Computed values

Within r2SCAN meta-GGA, Zr<sub>12</sub>Si<sub>4</sub>CO<sub>32</sub> (space group P1) (ISPIN = 1) is found to have a calculated density of 5.47 g/cm^3 and a cohesion energy of 7.13 eV atom⁻¹. Within r2SCAN+U, ErMoF<sub>6</sub> (space group Fm-3m) (remark: 4f moments left out) is found to have a magnetization M of 0.00 μ_B/atom. Within DFT-LDA, HfZr<sub>2</sub>O (space group C2/c) is found to have a shear elastic modulus of 69 GPa and a Young modulus of 181 GPa. The (010) surface plane of CuCdAlTe<sub>3</sub> (space group Cm) was studied in r2SCAN+rVV10, where its ionisation energy equals 5.08 eV. Within r2SCAN+rVV10, ZnBeGe<sub>2</sub>N<sub>4</sub> (space group Pc) is found to have a shear elastic modulus of 126 GPa and a Young modulus of 311 GPa. La<sub>5</sub>Ru<sub>3</sub>Al<sub>2</sub> (space group I2<sub>1</sub>3) (ISPIN = 1) was studied in r2SCAN meta-GGA, where its calculated density equals 7.09 g/cm^3, its cohesion energy equals 5.05 eV atom⁻¹ and its DOS at E<sub>F</sub> equals 0.644 per eV per atom. The Mg<sub>i</sub> defect in BOYS (space group R-3) was studied in r2SCAN meta-GGA (remark: for that concentration alone), where its binding energy (BE) of one additional Mg atom equals -3.46 eV. Within r2SCAN meta-GGA, Al<sub>2</sub>Ge<sub>2</sub>O<sub>7</sub> (space group C2/c) is found to have an electronic part of the relative permittivity at the r²SCAN level of 2.96. Within r2SCAN meta-GGA, W<sub>2</sub>Si (space group I4/mcm) is found to have a magnetization M of 0.00 μ_B/atom. Ga<sub>2</sub>Sb<sub>2</sub>Te<sub>5</sub> (space group P-3m1) was studied in rev-vdW-DF2, where its calculated density equals 5.83 g/cm^3, its formation energy ΔE<sub>cp</sub> relative to the most competing phases equals 113 meV/atom and its DOS at E<sub>F</sub> equals 0.41 per eV per atom. CdGa2Se2S2 (space group C2) was studied in r2SCAN+rVV10, where its mean atomic volume equals 23.9 Å^3/atom. Within a search for surface states (r2SCAN+rVV10), BaBiSe<sub>3</sub> (space group P2<sub>1</sub>2<sub>1</sub>2<sub>1</sub>) (remark: may differ on a face or cut of like energy; a narrow gap among heavy atoms, without spin-orbit coupling) is found to have a calculated band gap of the surface at the semilocal level of 0.54 eV. Within r2SCAN meta-GGA, Cs<sub>2</sub>LiPSe<sub>4</sub> (space group Fddd) is found to have a mean atomic volume of 34.4 Å^3/atom. Within HSE06 hybrid DFT, La<sub>2</sub>HfSe<sub>5</sub> (space group Pnma) is found to have a valence band complexity factor N<sub>v</sub>*K* from HSE06 of 0.9, a m<sub>h</sub>* in the lightest direction (HSE06) of 0.33 m₀, a HSE06 hole effective mass along the heaviest direction of 0.87 m₀, a smallest HSE06 direct gap between the top two valence bands near the band edge of 0.22 eV, an assured hole complexity factor calculated with the HSE06 hybrid functional of 0.9 and an assured m*<sub>DOS</sub>,h (HSE06) of 0.45 m₀. Within r2SCAN meta-GGA, YCuAl (space group P-62m) is found to have a mean atomic volume of 19.0 Å^3/atom. Within HSE06 hybrid DFT, AgMgGaSe<sub>3</sub> (space group P2<sub>1</sub>) is found to have an E<sub>form</sub> of -0.85 eV atom⁻¹. Within r2SCAN meta-GGA, the (100) surface plane of NbBe<sub>4</sub> (space group I4/mmm) is found to have a work function φ of 4.83 eV. Zr4Zn2N (space group Fd-3m) was studied in r2SCAN+rVV10, where its calculated density equals 7.09 g/cm^3, its formation energy ΔE<sub>cp</sub> relative to the most competing phases equals 27 meV/atom, its cohesion energy equals 5.39 eV atom⁻¹ and its DOS at E<sub>F</sub> equals 0.73 per eV per atom. YSc<sub>7</sub>In<sub>24</sub>S<sub>48</sub> (space group R3) was studied in r2SCANh, where its calculated electronic band gap equals 2.46 eV. Within DD-RSH-CAM with spin-orbit coupling, SrCdO2 (space group Pnma, No. 62) is found to have a calculated electronic band gap of 2.97 eV. The (103) surface plane of HfWRe (space group Imma) was studied in r2SCAN meta-GGA, where its surface energy per unit area equals 3.23 J m-2. The V<sub>Pb</sub><sup>×</sup> defect in face-centered cubic lead was studied in r2SCAN+rVV10, where its vacancy-induced Δμ<sub>tot</sub> equals 0.00 μB. LaNi (space group Cmcm) (no spin) was studied in r2SCAN meta-GGA, where its E<sub>form</sub> equals -0.26 eV atom⁻¹. In the lab, LaNi (CrB type, Cmcm) shows a formation enthalpy of -49.6 kJ/mol. Within r2SCAN+rVV10, CaSn<sub>2</sub>F<sub>6</sub> (space group P-1) is found to have a mean atomic volume of 16.0 Å^3/atom. In experiments on it, the volume is 16.73 Å³/atom (diffraction).